Computed values

When CaAl2SnO6 in P-3m1 is calculated with HSE06+D3, the calculated band gap is 2.36 eV.
We ran r2SCAN0 on LaYSn2Sb2O12 in P31m, #157 (+2.25% (0001) biaxial strain, out-of-plane dimension fixed) and found that its calculated band gap is 4.29 eV.
When ordered In0.625Ga0.375As in Pmm2, #25 (ordered, space group Pmm2, 38% unlike pairs) is calculated with revPBE0, the calculated band gap is 1.17 eV.
When Ba2TlNbO6 in C2/m, #12 is calculated with revTPSS, the calculated band gap is 2.38 eV.
We ran GW (G0W0 from HSE06) on CsSbN2 in Fd-3m and found that its calculated band gap is 1.96 eV.
When monoclinic Cu2SiS3 is calculated with r2SCAN0, the calculated band gap is 3.46 eV. In experiments on it, the band gap is 2.56 eV (powder).
When CaBi2O6 in P-31m (-1% biaxial strain in the (10-10) plane) is calculated with MN15, the calculated band gap is 4.44 eV.
When Ni4SnSiO8 in F-43m (spins parallel) is calculated with hybrid DFT (HSE06), the calculated band gap is 3.23 eV.
We ran hybrid DFT (HSE06) on Rb2SrF2I2 in I4/mmm (on the lattice of Rb2CaF2I2) and found that its calculated band gap is 5.23 eV.
When C54 RuAl2 is calculated with HISS, the calculated band gap is 0.75 eV. In the lab, RuAl2 (Fddd) shows a band gap of 0.3 eV (polycrystal, 95% dense, Arrhenius fit of resistivity above 500 K).
When ordered Ge0.5Si0.5O2 in F-43m, #216 is calculated with hybrid DFT (HSE06), the calculated band gap is 6.31 eV.
We ran rev-vdW-DF2 on ScGe2BiS5 in R3m, #160 and found that its calculated band gap is 0.00 eV.